crystal & symmetry & case & functional & remark & result & observed \\
\hline
monoclinic CaV₂O₆ & #12 & - & B3LYP & it relaxed far from the starting structure & calculated E_g 4.74 eV & - \\
orthorhombic CaMgSi & #62 & - & r²SCAN & - & cell length a 7.473 Å; unit-cell parameter b 4.426 Å; length of lattice vector c 8.272 Å & a = 7.475, b = 4.427, c = 8.315 Å (296 K, diffraction, on the paper's own axes) \\
YbTe & Fm-3m & - & RPBE & - & volume 33.0 Å^3/atom & volume 32.31 Å³/atom (diffraction) \\
orthorhombic Na₂ZnSn₂S₆ & #43 & - & GGA-PBE & - & calculated smallest direct gap 1.70 eV & band gap 2.71 eV (orthorhombic) \\
V₂CAs MAX phase & - & - & r²SCAN & - & cohesive energy 5.58 eV atom⁻¹ & - \\
tetragonal Nd₄InSbS₉ & #96 & - & r²SCAN & - & formation energy per atom -1.79 eV atom⁻¹ & - \\
orthorhombic GdPd & #63 & - & revPBE+D3 & - & formation energy per atom -0.81 eV atom⁻¹ & formation enthalpy -165 kJ/mol (by direct synthesis calorimetry) \\
millerite (NiS) & - & - & revPBE+D3 & D3 may have made this false & magnetic moment per atom 0.00 Bohr magnetons per atom & - \\
orthorhombic LaGaO3 & Pnma & - & GGA-PBEsol & - & high-frequency dielectric constant ε_∞ 5.08 & - \\
PbCl2-type ThS₂ & #62 & - & r2SCAN+D4 & - & cell length a 7.265 Å; unit-cell parameter b 4.291 Å; length of lattice vector c 8.622 Å & a = 7.267, b = 4.273, c = 8.615 Å (diffraction, on the paper's own axes) \\
perovskite KMgF3 & Pm-3m & on the r2SCAN structure & r2SCAN with independent particles and HSE06's gap, at long wavelengths & - & optical refractive index 1.41; double refraction 0.000 & refractive index 1.404 (powder, at 589 nm, grain immersion) \\
wulfenite (PbMoO4) & I41/a & - & r2SCAN+rVV10 & - & elastic stiffness c33 104 GPa; elastic stiffness c44 28.5 GPa; elastic stiffness c66 43.9 GPa & C33 95.2 GPa (experiment of Gabrielyan 1975), C44 26.7 GPa (wulfenite, 298 K), C66 33.7 GPa (wulfenite, 298 K) \\
orthorhombic NaFeO₂ & #33 & - & r²SCAN & - & formation energy per atom -1.78 eV atom⁻¹ & formation enthalpy -698.3 kJ/mol (orthorhombic, 298 K) \\
orthorhombic AlO(OH) & #31 & - & LAK, Reuss's bound, as under hydrostatic pressure & - & bulk elastic modulus 150 GPa & bulk modulus 152 GPa (powder, static compression) \\
TlTiO(PO4) & Pna21 & - & r2SCAN+rVV10 & - & volume 13.7 Å^3/atom & volume 13.72 Å³/atom (293 K, diffraction) \\
trippkeite (CuAs₂O₄) & - & - & vdW-DF-cx & - & spin moment per Cu atom 0.62 μ_B & - \\
K2Ca(CO3)2 & R-3m & - & revPBE & - & cell length a 5.505 Å; length of lattice vector c 19.372 Å & a = 5.382, c = 18.156 Å (diffraction) \\
K2SiO3 & P21/c & - & HSEsol & - & volume 16.4 Å^3/atom & volume 16.80 Å³/atom (diffraction) \\
gamma-InSe & - & - & vdW-DF3-opt2 & - & calculated E_g 0.14 eV & band gap 1.35 eV (at an unstated temperature, from exciton peaks in transmission) \\
cubic ZnSe & - & - & RPBE & - & TO phonon frequency at Γ 184 cm^-1 & zone-centre TO phonon 210 cm⁻¹ (zincblende, 300 K) \\
tetragonal ZrSiS & #129 & - & PBE+D3 & - & polycrystalline shear modulus G 98.6 GPa; isotropic modulus of elasticity E 239 GPa; isotropic transverse contraction ratio 0.214; elastic stiffness c11 274 GPa; elastic stiffness c12 81.4 GPa; elastic stiffness c13 80.8 GPa & - \\
xenotime TmPO₄ & - & - & LDA & - & bulk elastic modulus 178 GPa & bulk modulus 135 GPa (zircon, high-pressure powder XRD) \\
aragonite CaCO₃ & - & on the r2SCAN+D4 structure & r²SCAN & of the electrons alone, at long wavelengths & optical refractive index 1.67; double refraction 0.159 & refractive index 1.632 (aragonite, at 589 nm, mean of principal indices), size of the birefringence 0.156 (aragonite, at 589 nm) \\
monoclinic Ca₄GdO(BO₃)₃ & #8 & - & PBE0 & - & calculated E_g 6.87 eV & - \\